Calculated properties

Within OFR2, half-Heusler hafnium nickel tin (F-43m, cubic) is found to have a theoretical minimum direct energy gap of 1.28 eV.
In experiments on Mg2Si (Fm-3m), the smallest direct gap is 2.17 eV (roughly, at 77 K, by reflectivity). Within B3LYP, beta-magnesium silicide (structure from r2SCAN relaxation) is found to have a theoretical minimum direct energy gap of 3.00 eV.
Experimentally, KGaSnSe4 (γ, cubic, Pa-3) has a band gap of 2.1 eV. Within HSE06 with spin-orbit coupling, KGaSnSe₄ (I222, orthorhombic) (after r2SCAN+rVV10 structural relaxation) is found to have a theoretical minimum direct energy gap of 2.63 eV.
Experiment gives Fe2GeO4 (Fd-3m) an optical gap of 2.3 eV (spinel, single crystal, approximate, optical absorption edge). iron orthogermanate (Fe₂GeO₄) (Fd-3m, cubic) (r2SCAN+U relaxed structure) was studied in B3LYP, where its theoretical minimum direct energy gap equals 2.56 eV.
In the lab, ZnGeAs2 (I-42d) shows a band gap of 1.15 eV (chalcopyrite, 300 K). chalcopyrite zinc germanium arsenide (I-42d, tetragonal) was studied in r²SCAN0, where its theoretical minimum direct energy gap equals 1.97 eV.
Experiment gives PbVO3Cl (Pnma) a band gap of 2.25 eV (powder, diffuse reflectance). PbVO3Cl (Pnma) was studied in AM05, where its theoretical minimum direct energy gap equals 2.31 eV.
Experiment gives BiI3 (R-3) a smallest direct gap of 1.96 eV (single crystal, spectroscopic ellipsometry). rhombohedral bismuth triiodide was studied in HSE06, corrected for spin-orbit coupling, where its theoretical minimum direct energy gap equals 2.17 eV.
wolframite InTaO4 (P2/c) (on the r2SCAN structure) was studied in HISS, where its theoretical minimum direct energy gap equals 6.39 eV.
Measurements on TlPbI3 (Cmcm) find a band gap of 2.25 eV (single crystal). thallium lead iodide (TlPbI₃) (Cmcm, orthorhombic) (after r2SCAN+rVV10 structural relaxation) was studied in G0W0 from HSE06, where its theoretical minimum direct energy gap equals 3.44 eV.
Within RPBE, aragonite calcium carbonate (Pnma, orthorhombic) is found to have a theoretical minimum direct energy gap of 4.36 eV.
In the lab, SiB6 (Pnnm) shows a band gap of 0.5 eV (approximate). silicon hexaboride (SiB₆) (Pm-3m, cubic) was studied in PBE0, where its theoretical minimum direct energy gap equals 1.71 eV.
Measurements on K3SmGa3B12S12I (P6322) find an optical gap of 2.35 eV (diffuse reflectance). K₃SmGa₃B₁₂S₁₂I (P6₃22, hexagonal) (structure from r2SCAN relaxation) was studied in PBE0 (remark: 4f levels left out), where its theoretical minimum direct energy gap equals 4.17 eV.
Experimentally, CuInTe2 (I-42d) has a band gap of 1.06 eV. CuInTe2 (I-42d) (on the r2SCAN+rVV10 structure) was studied in r²SCAN with spin-orbit coupling, where its theoretical minimum direct energy gap equals 0.30 eV.
delafossite CuAlO2 (R-3m) was studied in PBE0, where its theoretical minimum direct energy gap equals 4.70 eV.
Within r²SCAN0, bismuth oxyselenide (Bi₂O₂Se) (I4/mmm, tetragonal) is found to have a theoretical minimum direct energy gap of 3.14 eV.
Rb2In2(Te4O10)(TeO3)2 (P-1) was studied in r²SCAN, corrected for spin-orbit coupling, where its theoretical minimum direct energy gap equals 3.56 eV.